DFT results

| crystal | symmetry | case | functional | result | expt. |
|---|---|---|---|---|---|
| LaBi2O4Cl | P4/mmm | (001) biaxial strain, ε = +1% | vdW-DF-C09 | direction-averaged hole mass mh (harmonic mean) 1.066 m₀ | - |
| Ni6CuAgGa4 | I4/mmm | +3% biaxial strain in the (100) plane | r²SCAN | calculated VBM–CBM gap 0.00 eV | - |
| C6H10O6 | C2 | pressurized to 2 GPa | HSE06+D3 | calculated lowest direct band-gap energy E_dir 6.005 eV | - |
| ZnInAsTe | R3m | - | B3LYP | calculated lowest direct band-gap energy E_dir 1.146 eV | - |
| C14H12O8S4 | P-1 | +1.2% uniaxial strain along [100] | GW (G0W0 from r²SCAN) | calculated VBM–CBM gap 2.94 eV | - |
| VWSi2C4 | P3m1 | - | PBEsol | V/N 11.0 Å³/atom | - |
| Co4Ni3Ga | I4/mmm | (001) plane strained biaxially by +1%, remaining dimensions unchanged | PBEsol | density of states within about 0.2 eV of the Fermi energy 1.217 states/eV per atom; spin polarisation near the Fermi level -65.74 %; highest spin moment of any atom 1.481 μ_B; average in-plane normal stress (+ tensile, − compressive) 4.613 GPa | - |
| columbium carbide (NbC) | Immm | - | rev-vdW-DF2 | V/N 11.2 Å³/atom | NbC (Fm-3m): volume = 11.16 Å³/atom (diffraction) |